PBE+D3(BJ) gives ZrS2 (P-3m1, #164) an elastic stiffness constant C33 of 45.66 GPa, an elastic stiffness constant C44 of 12.50 GPa and a Poisson's ratio (Voigt–Reuss–Hill average) of 0.214.
PET-OMat-S (machine-learned potential) gives NbV2TiO8 (C2/m, #12) (+1% equibiaxial strain in (010), other strain components zero) an E_strained − E_unstrained of 2.591 meV atom⁻¹ and an average in-plane stress (tensile positive) of 3.638 GPa.
PBE gives GaIn5Sb6 (P3m1, #156) an atomic volume of 35 Å^3/atom.
LDA predicts that Si3CSn2 (P3m1, #156) has an elastic stiffness constant C33 of 203.5 GPa, an elastic stiffness constant C44 of 44.86 GPa, a Poisson's ratio (Voigt–Reuss–Hill average) of 0.262, a polycrystalline longitudinal elastic wave velocity v_l of 5.703 km s⁻¹, a transverse acoustic velocity v_T in polycrystalline form of 3.240 km s⁻¹ and a Debye temperature (elastic) of 395.3 K.
PBEsol predicts that Sn3SiGe2N6 (C2/m, #12) has an atomic volume of 12 Å^3/atom.
PBEsol predicts that ZnSiN2 (P3m1, #156) (uniaxial ε_[0001] = +1%, ε_⊥ = 0) has an E_strained − E_unstrained of 1.213 meV atom⁻¹ and a uniaxial tensile stress (negative in compression) of 3.871 GPa.
MACE-MPA-0 (machine-learned potential) predicts that Ti3NbO8 (Pmm2, #25) ((100) biaxial strain, ε = +1.5%) has an E_strained − E_unstrained of 3.907 meV atom⁻¹ and an average in-plane stress (tensile positive) of 2.279 GPa.
PET-OMat-S+D3(BJ) (machine-learned potential) gives ordered In0.25Ga0.75Se0.625S0.375 (P3m1, #156) an atomic volume of 24 Å^3/atom.
PBE gives Zr2GeO6 (P-3m1, #164) an atomic volume of 11 Å^3/atom.
r2SCAN predicts that ordered PbS0.5Te0.5 (Pmm2, #25) has an atomic volume of 32 Å^3/atom.
Experiment gives WSe2 (P63/mmc) a volume of 20.26 Å³/atom (diffraction). LDA gives 2H-WSe2 (P6_3/mmc, #194) an atomic volume of 20 Å^3/atom.
In the lab, unstrained SiC (alpha, wurtzite, P63mc) shows an electron mass of 0.6 m_e (300 K). SCAN predicts that 2H-SiC (P63mc) (+2.25% shear strain between [1-100] and [0001]) has an electron band mass of 0.35 m₀.